Simulation summary

rhombohedral NbKO3 (R3m, rhombohedral) / GGA-PBE / atomic volume 13.3 Å³ per atom [expt.: NbKO3 (P4mm): volume = 12.98 Å³/atom (diffraction)]
GaBP2 (P-4m2, tetragonal) / GGA-PBE / arithmetic mean of the Voigt and Reuss shear moduli 81.99 GPa / Young's modulus E in the Hill approximation 196.5 GPa / stiffness matrix element C11 222.1 GPa / stiffness matrix element C12 30.31 GPa / stiffness matrix element C13 64.62 GPa
Li2NbTaO6 (R3) / GGA-PBEsol (remark: doubtful: it includes the strain energy of another functional's geometry) / formation energy -2.67 eV per atom
LiCoGa2 (Fm-3m) / GGA-PBEsol / average DOS within approximately ±0.2 eV of the Fermi level 0.531 states/eV per atom / average v_F 5.640 10⁵ m/s / arithmetic mean of the Voigt and Reuss shear moduli 59.07 GPa / Young's modulus E in the Hill approximation 152.2 GPa / stiffness matrix element C11 154.8 GPa / stiffness matrix element C12 102.1 GPa
tetragonal TiCaO3 perovskite / HSE / theoretical minimum direct energy gap 3.768 eV [expt.: TiCaO3 (orthorhombic perovskite, Pnma): smallest direct gap = 3.5 eV (Gamma-Gamma, approximate)]
PtNiPd2Ge4 (Pm, monoclinic), (001) in-plane biaxial strain of -0.8% / GGA-PBEsol / lattice parameter along the a axis 5.564 Å / length of lattice vector b 3.556 Å / lattice constant c 6.134 Å / ρ 10.36 g/cm3 / mean nearest-neighbour (NN) spacing 2.433 Å / shortest Pt nearest-neighbour distance 2.519 Å
ZnMgO2 (P3m1, trigonal) / GW (G0W0@PBE) / theoretical minimum direct energy gap 3.091 eV [expt.: ZnMgO2 (alloy, P63mc): band gap = 4.5 eV (film)]
Sr2AlSbO6 (Fm-3m), +2.25% uniaxial strain along [110] / HSE06@PBE / theoretical energy gap 3.46 eV
ZrSn3S8 (R-3m) / GGA-PBE / atomic volume 24.4 Å³ per atom
MnGa2O4 (Fd-3m) / PET-OMat-S (machine-learned potential) (remark: without LO-TO splitting) / maximum zone-center phonon frequency (no LO-TO splitting) 662 cm-1
CoFe5 (P-3m1, trigonal) / r²SCAN / total magnetic moment per atom 2.53 μB/atom
La3YO6 (Pm), -1% biaxial strain in the (001) plane / r²SCAN / lattice parameter along the a axis 5.985 Å / length of lattice vector b 3.839 Å / lattice constant c 6.777 Å / ρ 6.416 g/cm3 / mean nearest-neighbour (NN) spacing 2.350 Å / shortest Y nearest-neighbour distance 2.244 Å